According to MACE-MPA-0 (machine-learned potential), LiNiO2 (C2/m) ((100)-plane biaxial strain: +1.5%) has a cell volume per atom of 9.0 Å³/atom.
According to DFT (PBEsol), AlN4Sc3 (R-3m) has a cell volume per atom of 10.4 Å³/atom.
According to PET-OMAD-S (machine-learned potential), Bi6NaY (P4/mmm) (uniaxial [001] strain of +2.25%) has a cell volume per atom of 29.2 Å³/atom.
At the DFT (PBE) level, FeH2Zr (Cmmm) (remark: doubtful) shows a cell volume per atom of 9.3 Å³/atom.
At the DFT (PBEsol) level, Cd2SeTe (Pmn21) shows a cell volume per atom of 31.1 Å³/atom.
According to DFT-LDA, cubic Br3CsGe has a cell volume per atom of 31.0 Å³/atom.
According to optB88-vdW, PbSSeSn (R3m) ((0001)-plane biaxial strain: +1%) has a cell volume per atom of 28.8 Å³/atom.
At the rev-vdW-DF2 level, Se2Te2VW (P-6m2) shows a cell volume per atom of 22.5 Å³/atom.
At the PET-OMat-S (machine-learned potential) level, Ge5Pb3 (Pm) shows a cell volume per atom of 31.0 Å³/atom.
According to PBE+D3, MgO2Zn (P3m1) ((10-10)-plane biaxial strain: -1%) has a cell volume per atom of 12.1 Å³/atom.
According to rev-vdW-DF2, MoS4W (P-6m2) has a cell volume per atom of 17.9 Å³/atom.
According to PET-OMat-S (machine-learned potential), Cd2S3SeZn2 (P3m1) (uniaxial [1-100] strain of +3.6%) has a cell volume per atom of 24.3 Å³/atom.
According to r2SCAN+rVV10, simple cubic Sn has a cell volume per atom of 28.2 Å³/atom. Measurements on Sn (I41/amd) find a volume of 27.06 Å³/atom (298 K, diffraction).
At the DFT (PBEsol) level, Al2PSb (R3m) shows a cell volume per atom of 24.6 Å³/atom.
At the PET-MAD-S 1.6 (machine-learned potential) level, PbSbAsO6 (P312) (+1% biaxial strain in the (0001) plane) shows a cell volume per atom of 13.9 Å³/atom.
According to DFT (r2SCAN), BiAlO3 (P63/mmc) has a cell volume per atom of 12.8 Å³/atom.